Calculated properties

formula & space group & system & theory & remark & result & lab value \\
\hline
CoZnO2 & P3m1 & +0.75% biaxial strain in the (0001) plane & rigid-ion Morse (force field) & not the ground state & strain energy per atom 0.656 meV atom⁻¹; mean biaxial stress (tension positive) 1.177 GPa & - \\
Al2 P1 Sb1 & P-4m2 & - & PET-MAD-S 1.6 (machine-learned potential) & - & V/N 24.7 Å^3/atom & - \\
Fe4 Ni1 & Fmmm & -1.5% biaxial strain in (001), no Poisson relaxation & PET-OMat-S (machine-learned potential) & - & strain energy per atom 5.793 meV atom⁻¹; mean biaxial stress (tension positive) -5.514 GPa & - \\
hexagonal niobium diboride & - & (0001) plane strained biaxially by +2.4% & r2SCAN & - & electronic density of states near the Fermi level (within about 0.2 eV) 0.305 states/eV per atom; ⟨v$_{F}$⟩ 8.671 10⁵ m/s; strain energy per atom 18.15 meV atom⁻¹; mean biaxial stress (tension positive) 13.26 GPa & - \\
CoNiCuAl & P4mm & - & PBEsol & - & E$_{f}$ -0.13 eV atom⁻¹ & - \\
Mg2 O5 Zn3 & Imm2 & - & r2SCAN & - & cell parameter a 3.229 Å; unit cell dimension b 16.09 Å; length of lattice vector c 4.558 Å; density ρ 4.556 g cm⁻³; average distance from each atom to its closest neighbor 1.968 Å; smallest first-neighbour distance of magnesium 1.961 Å & - \\
Bi2As2SeTe2S3 & - & sheet, on the lattice of Bi2Sb2SeTe2S3 & PBE & doubtful & electron affinity χ 5.18 eV & - \\
beta-carborundum & - & - & PBE+D4 & - & E$_{f}$ -0.31 eV atom⁻¹ & formation enthalpy = -65.3 kJ/mol (cubic, beta, 298.15 K) \\
O4 Si1 Sn1 & Cmmm & - & HSE06@PBE & - & calculated E$_{gap}$ 3.66 eV & - \\
C3 Si5 & P-43m & - & PBE & - & V/N 12.7 Å^3/atom & - \\
BaSrTi$_{2}$O$_{6}$ (BST 50/50) & Fm-3m & at 20 gigapascals & HSE03 & - & calculated E$_{gap}$ 3.17 eV & Ba0.5Sr0.5TiO3 (alloy, Pm-3m): optical gap = 3.96 eV (film) \\
Hf1 O8 Zr3 & P1 & - & r2SCAN & - & calculated lowest direct bandgap 4.249 eV & - \\
W3ReS8 & Pmm2 & +2.4% uniaxial strain along [001] & GFN1-xTB (tight binding) & doubtful: it relaxed to a cell whose proportions differ from the given one's by over 8% & electronic density of states near the Fermi level (within about 0.4 eV) 0.215 states/eV per atom; strain energy per atom 3.916 meV atom⁻¹; uniaxial normal stress (compression negative) 3.024 GPa & - \\
MnFe2Ni3 & P4/mmm & -0.5% biaxial strain in the (001) plane & PBEsol & - & cell parameter a 2.440 Å; length of lattice vector c 10.75 Å; density ρ 8.892 g cm⁻³; average distance from each atom to its closest neighbor 2.440 Å; smallest first-neighbour distance of iron 2.440 Å; longest Fe–neighbour distance in the first coordination sphere 2.507 Å & - \\
L11 CoPt & - & - & PBE & - & electronic density of states near the Fermi level (within about 0.2 eV) 1.019 states/eV per atom; ⟨v$_{F}$⟩ 4.052 10⁵ m/s; spin polarization ratio near the Fermi energy -64.65 %; largest on-site spin moment 1.943 Bohr magnetons & CoPt (CuAuI type, P4/mmm): ordered moment = 1.6 μB (for Co, atomically ordered) \\
cubic perovskite CsHgF3 & Pm-3m & +1% biaxial strain in the (001) plane & HSE06+D3(BJ) & - & calculated E$_{gap}$ 2.41 eV & - \\
NiS (nickel sulphide) & Cmc2$_{1}$ & - & PBEsol & doubtful & E$_{f}$ -0.37 eV atom⁻¹ & NiS (α): formation enthalpy = -82 kJ/mol \\
Ga3P2Sb & P3m1 & on the lattice of In3P2Sb & PBEsol & - & stiffness matrix element C44 27.26 GPa; Voigt-Reuss-Hill Poisson ratio ν$_{VRH}$ 0.023; polycrystalline longitudinal sound velocity 3.811 km/s; transverse acoustic velocity v$_{T}$ in polycrystalline form 2.663 km/s; θ$_{D}$ from elastic constants 282.5 K & - \\
Al8 Cu2 Ni1 Ti1 & P422 & (110) plane strained biaxially by +2.4% & SevenNet-l3i5 (machine-learned potential) & - & strain energy per atom 5.196 meV atom⁻¹; mean biaxial stress (tension positive) 2.160 GPa & - \\
Ni6 Pd1 & R-3 & [1-100]–[0001] shear strain: +1.5% & MACE-MPA-0 (machine-learned potential) & - & strain energy per atom 0.583 meV atom⁻¹; tangential stress 1.078 GPa & - \\
Y2MnNiO6 & P21/c & - & PBE+U & - & total magnetic moment per atom 0.50 μ_B/atom & saturation moment per atom = 0.497 μB (polycrystal, 5 K, magnetization up to 5 T) \\
Au1 Pd1 & R-3m & uniaxially strained by +1.2% along [1-100] & PBEsol & - & ⟨v$_{F}$⟩ 4.994 10⁵ m/s; strain energy per atom 0.803 meV atom⁻¹; uniaxial normal stress (compression negative) 1.392 GPa & - \\
Li2 Nb1 Se2 & P-4m2 & (001) plane strained biaxially by +0.8% & r2SCAN & - & strain along the (001) plane normal -0.709 % & - \\
Ge1 Pb1 Si14 & P-4m2 & - & GFN1-xTB (tight binding) & - & shear modulus (VRH average) 38.27 GPa; modulus of elasticity (Hill average) 98.18 GPa; stiffness matrix element C11 128.6 GPa; stiffness matrix element C12 41.44 GPa; stiffness matrix element C13 56.03 GPa; stiffness matrix element C33 113.5 GPa & - \\